Nb2N3 (Pnma): calculated and measured properties

Bulk modulus
- calculated, DFT-LDA: 350 GPa
- calculated, HSE: 342 GPa
- calculated, r²SCAN: 327 GPa
- calculated, GGA-PBE: 305 GPa
- experiment: 300 GPa (compression in a diamond anvil cell)